DFT results

When GaInSc₂N₄ (R3m, #160) is calculated with DFT-PBEsol (remark: without LO-TO splitting), the highest zone-center phonon is 635 cm⁻¹. When Al₂Cd₃La (P6/mmm, #191) is calculated with DFT-PBEsol (remark: without LO-TO splitting), the highest zone-center phonon is 290 cm⁻¹. When Bi₄Al₃In (P3m1, #156) (on the lattice of InAl3Sb4) is calculated with PBEsol+SOC (remark: without LO-TO splitting), the highest zone-center phonon is 311 cm⁻¹. We ran MACE-MPA-0 (machine-learned potential) on SnNiAg (P4/nmm, #129) (remark: without LO-TO splitting) and found that its highest zone-center phonon is 174 cm⁻¹. When Rh₂Ba₂Si₃Ge₃ (C2, #5) (-1.5% uniaxial strain along [001]) is calculated with DFT-r2SCAN (remark: without LO-TO splitting), the highest zone-center phonon is 337 cm⁻¹. When α-B (R-3m) (-0.75% uniaxial strain along [11-20]) is calculated with DFT-r2SCAN (remark: without LO-TO splitting), the highest zone-center phonon is 1197 cm⁻¹. We ran PET-OMAD-S (machine-learned potential) on TaGe2 (P6222) (at 20 GPa) (remark: without LO-TO splitting) and found that its highest zone-center phonon is 289 cm⁻¹. When Mo₂NbC₂ (R3̄m, #166) is calculated with DFT-HSE06 (remark: without LO-TO splitting), the highest zone-center phonon is 674 cm⁻¹. When Pb₂PtCaO₆ (Cmmm, #65) (+1.5% uniaxial strain along [100]) is calculated with DFT-r2SCAN (remark: without LO-TO splitting), the highest zone-center phonon is 609 cm⁻¹. We ran DFT-r2SCAN on SrO₃ (Aea2, #41) (+3% shear strain between [100] and [010]) (remark: without LO-TO splitting) and found that its highest zone-center phonon is 918 cm⁻¹. We ran DFT-r2SCAN on Ba3SrPb2S8 (C2) (on the lattice of Ba3SrSn2S8) (remark: without LO-TO splitting) and found that its highest zone-center phonon is 314 cm⁻¹. When Ruddlesden-Popper Ba2ZrO4 (I4/mmm) (-4.5% biaxial strain in the (001) plane, other dimensions held) is calculated with DFT-HSE06 (remark: without LO-TO splitting), the highest zone-center phonon is 679 cm⁻¹. When SnGe₅N₈ (F4̄3m, #216) is calculated with DFT-r2SCAN (remark: without LO-TO splitting), the highest zone-center phonon is 912 cm⁻¹. When ZnTi (P4/nmm, #129) is calculated with PET-MAD-S 1.6 (machine-learned potential) (remark: without LO-TO splitting), the highest zone-center phonon is 255 cm⁻¹. When NaAlAsH (P63mc) (-2% uniaxial strain along [11-20]) is calculated with DFT-r2SCAN (remark: without LO-TO splitting), the highest zone-center phonon is 1674 cm⁻¹. When PtS (P42/mmc) is calculated with PBEsol0+SOC (remark: without LO-TO splitting), the highest zone-center phonon is 495 cm⁻¹. When CuSrO₆I (P312, #149) (+1.5% uniaxial strain along [1-100]) is calculated with DFT-PBEsol (remark: without LO-TO splitting), the highest zone-center phonon is 678 cm⁻¹. When D022 vanadium trialuminide (-1.6% uniaxial strain along [100]) is calculated with MACE-MPA-0 (machine-learned potential) (remark: without LO-TO splitting), the highest zone-center phonon is 335 cm⁻¹. When Pt₃ZrSc₂ (Immm, #71) is calculated with SevenNet-l3i5 (machine-learned potential) (remark: without LO-TO splitting), the highest zone-center phonon is 220 cm⁻¹. When unstrained CsBrF6 (R-3) is measured, the highest zone-centre phonon is 562 cm⁻¹ (powder, Raman). We ran DFT-HSE06 on cesium hexafluorobromate (R3̄m, #166) (+2.25% biaxial strain in the (11-20) plane, other dimensions held) (remark: without LO-TO splitting) and found that its highest zone-center phonon is 590 cm⁻¹. When Mg2Zn3S3Te2 (R3m) is calculated with PET-OMat-S (machine-learned potential) (remark: without LO-TO splitting), the highest zone-center phonon is 348 cm⁻¹. We ran PET-OMat-S (machine-learned potential) on GaCo₂Al (Fm3̄m, #225) (remark: without LO-TO splitting) and found that its highest zone-center phonon is 324 cm⁻¹. When GaNi₂Y (R3̄m, #166) is calculated with DFT-HSE06 (remark: without LO-TO splitting), the highest zone-center phonon is 248 cm⁻¹. When LiZnPO4 (I-4) is calculated with AM05 (remark: without LO-TO splitting), the highest zone-center phonon is 990 cm⁻¹. When NiRhF6 (R-3) (+1.2% biaxial strain in the (0001) plane) is calculated with DFT-PBEsol (remark: without LO-TO splitting), the highest zone-center phonon is 558 cm⁻¹. We ran PET-OMAD-S (machine-learned potential) on GaIn₅S₈ (I4̄, #82) (+2% uniaxial strain along [110], other dimensions held) (remark: without LO-TO splitting) and found that its highest zone-center phonon is 322 cm⁻¹. We ran DFT-r2SCAN on Sn₄AuAgCa₆ (I4/mmm, #139) (remark: without LO-TO splitting) and found that its highest zone-center phonon is 208 cm⁻¹. In experiments on Cs2AgSbCl6 (Fm-3m), the highest zone-centre phonon is 288 cm⁻¹ (powder, Raman). We ran DFT-PBEsol on cubic cesium silver antimony chloride (remark: without LO-TO splitting) and found that its highest zone-center phonon is 269 cm⁻¹. When wurtzite magnesium telluride (+3% shear strain between [11-20] and [0001]) is calculated with DFT-PBEsol (remark: without LO-TO splitting), the highest zone-center phonon is 261 cm⁻¹. We ran DFT-r2SCAN on La₄Te₃SeS₃ (C2, #5) (remark: without LO-TO splitting) and found that its highest zone-center phonon is 281 cm⁻¹. We ran PET-MAD-S 1.6 (machine-learned potential) on Al₃Ag₂Sr (P6/mmm, #191) (on the lattice of SrPd2Al3) (remark: without LO-TO splitting) and found that its highest zone-center phonon is 353 cm⁻¹. When CoNi2Ga (P4/mmm) is calculated with HISS (remark: doubtful: the cell isn't fully relaxed; without LO-TO splitting), the highest zone-center phonon is 298 cm⁻¹.